First-principles data

[PBEsol+D3(BJ)] HgZn3S4 [Cm], (010) surface, 5.9 Å film: electron affinity (EA) = 3.53 eV
[GGA-PBEsol] rock-salt NaCl, (110)-oriented surface, 4.0 Å thick film: electron affinity (EA) = 1.94 eV [expt.: NaCl (Fm-3m): electron affinity 0.5 eV (single crystal, from Ag vacuum threshold minus Ag contact barrier, internal photoemission threshold)]
[GGA-PBE] ordered Zn0.5Cd0.5Sn2O3 [Cm]: mean nearest-neighbour (NN) distance of cadmium for a coordination number of 4 = 2.327 Å, mean nearest-neighbour (NN) distance of zinc for a coordination number of 4 = 2.111 Å
[rev-vdW-DF2] TlSbO2 [P4mm], Zn substituting for Tl, under -2.25% of biaxial strain in the (001) plane (on the ordered crystal's own axes), 12.5% Zn: lattice constant a = 3.715 Å, c lattice constant = 5.322 Å, average nearest-neighbor distance at the 4-coordinate dopant site = 2.084 Å, volumetric strain based on volume per atom = -1.381 %
[GGA-PBEsol] MgZnO2 [Pmn21], (100) surface, 6.5 Å film: electron affinity (EA) = 3.57 eV
[PBE0@PBE] ordered In0.5Al0.25Ga0.25P [Cm], (010)-oriented surface, 8.1 Å thick film: electron affinity (EA) = 3.45 eV
[LDA] diamond-cubic Ge [Fd-3m], (111)-oriented surface, hydrogen-terminated film, 13.3 Å thick: electron affinity (EA) = 3.40 eV
[HSE06@PBE] zircon-type LuPO4 [I41/amd]: theoretical min. direct gap = 7.996 eV [expt.: optical gap 8.6 eV (host exciton creation energy)]
[MACE-MPA-0 (machine-learned potential)] Hf2CN [P4/mmm], (110)-oriented surface, 9.1 Å thick film: γ_surf = 1.77 J m⁻²
[GGA-PBEsol] ordered Ga0.5Al0.5P [Pmc21]: formation enthalpy = -0.49 eV/atom
[GGA-PBE] SnGe4CSi14 [P1]: volume per atom = 20.3 Å3/atom
[MS2] ordered Ge0.0625Si0.9375 [Cm], neutral native Ge interstitial (Ge_i), silicon-rich, 48 atoms/cell (remark: doubtful: it includes the strain energy of another functional's geometry): formation energy E_f = 1.09 eV
[GGA-PBE] hcp Ni [P63/mmc], (0001) surface, 10.2 Å film: γ_surf = 1.84 J m⁻² [expt.: Ni (Fm-3m): mean surface energy 1.73 J/m²]
[GGA-PBE] TiSiO4 [Cmmm], F substituting for O (next to 1 Si and 2 Ti), 12.5% F (remark: doubtful): cell spin magnetic moment = 1 μ_B, largest local magnetic moment (spin contribution) = 0.527 μ_B
[GGA-PBE] Al3Sc2YN6 [Cm]: hole effective mass (harmonic mean over directions) = 0.690 m_0, maximum phonon frequency at Γ (simulation cell) = 728.5 cm⁻¹
[GGA-PBE] SnMgAs2 [R3m], (11-20)-oriented surface, 4.3 Å thick film: IP = 5.39 eV